Computed values

Calculations on LiC2Se2 (space group C2/m) with GW (G0W0 from r2SCAN) yield a theoretical electronic band gap of 1.15 eV.
Calculations on Sn<sub>3</sub>HfO<sub>8</sub> (space group P422, No. 89) with rVV10 yield a theoretical electronic band gap of 1.09 eV.
With HSE06 hybrid DFT, we obtain for VLaS<sub>4</sub> (space group I4<sub>1</sub>/a, No. 88) a theoretical electronic band gap of 1.60 eV.
Calculations on ZnRh<sub>6</sub>Ir (space group P4/mmm, No. 123) with HSE06 hybrid DFT yield a theoretical electronic band gap of 0.00 eV.
With HSE06 hybrid DFT, we obtain for Sr3MnN3 (space group Cmcm) a theoretical electronic band gap of 1.38 eV.
Calculations on V3ZrS3Se5 (space group Cm) with HSE06+D3(BJ) yield a theoretical electronic band gap of 0.00 eV.
Calculations on Lu3AlO6 (space group Cmc21) with MS0 yield a theoretical electronic band gap of 4.54 eV.
Calculations on NbFe2 (space group Fd-3m) (spins alternating (001) planes) with GGA-PBEsol yield a theoretical electronic band gap of 0.00 eV.
Calculations on NaAs<sub>4</sub>N<sub>3</sub>O<sub>6</sub> (space group P6/mmm, No. 191) with vdW-DF-C09 yield a theoretical electronic band gap of 2.77 eV.
Calculations on gold monosulfide (AuS) (space group P2<sub>1</sub>/c, No. 14) with PBEsol+D3(BJ) yield a theoretical electronic band gap of 0.00 eV.
With HSE06 hybrid DFT, we obtain for Bi<sub>2</sub>NiRuTi<sub>2</sub> (space group I-42d, No. 122) a theoretical electronic band gap of 0.66 eV.
Calculations on Zn<sub>4</sub>P<sub>6</sub>N<sub>12</sub>S (space group I-43m, No. 217) with evGW0@r2SCAN yield a theoretical electronic band gap of 6.15 eV.
With PBEsol+DMFT, we obtain for SnAlRu<sub>3</sub>Y (space group P6/mmm, No. 191) a theoretical electronic band gap of 0.00 eV.
With HSEsol, we obtain for SnSb2Te4 (space group R-3m) (at 6 GPa) a theoretical electronic band gap of 0.00 eV.
In the lab, AlPt (cubic chiral B20 (FeSi type), P213) shows a band gap of 0 eV (metallic, no gap). With HSE06 hybrid DFT, we obtain for B2 AlPt a theoretical electronic band gap of 0.00 eV.
Experiment gives unstrained PdMn (P4/mmm) a band gap of 0 eV (metallic, no gap). Calculations on B2 PdMn (space group Pm-3m, No. 221) (+2.4% biaxial strain in (001), no Poisson relaxation) with PBEsol+DMFT (remark: not the ground state) yield a theoretical electronic band gap of 0.00 eV.
With HSE12, we obtain for dicobalt nitride (Co<sub>2</sub>N) (space group Pnnm, No. 58) a theoretical electronic band gap of 0.00 eV.
Calculations on TiZr<sub>3</sub>Ba<sub>4</sub>O<sub>12</sub> (space group P4/mmm, No. 123) (at a pressure of 2 GPa) with HSE06 hybrid DFT yield a theoretical electronic band gap of 3.24 eV.
With LDA (VWN), we obtain for Mn<sub>2</sub>Sc (space group Fd-3m, No. 227) a theoretical electronic band gap of 0.00 eV.
Calculations on C<sub>10</sub>H<sub>6</sub>Cl<sub>2</sub>N<sub>2</sub>O<sub>4</sub> (space group P-1, No. 2) with HSE06+D3 yield a theoretical electronic band gap of 2.37 eV.
In experiments on Al2S3 (P61), the band gap is 4.1 eV. Calculations on aluminium sulphide (Al<sub>2</sub>S<sub>3</sub>) (space group I4<sub>1</sub>md, No. 109) with r2SCAN meta-GGA yield a theoretical electronic band gap of 3.69 eV.
With r2SCAN meta-GGA, we obtain for Ca2Lu3ScO8 (space group Cm) a theoretical electronic band gap of 3.34 eV.
With DFT-LDA, we obtain for TiFe<sub>4</sub>Si<sub>3</sub> (space group P4/mmm, No. 123) (+2% biaxial strain in (001), no Poisson relaxation) a theoretical electronic band gap of 0.00 eV.
With HSE06 hybrid DFT, we obtain for Ni6SiGe (space group P4/mmm) a theoretical electronic band gap of 0.00 eV.